- anti-Ruddlesden-Popper Ca4Sb2O: GGA-PBE mean atomic volume 26.0 Å^3/atom [measured: volume = 25.53 Å³/atom (diffraction)]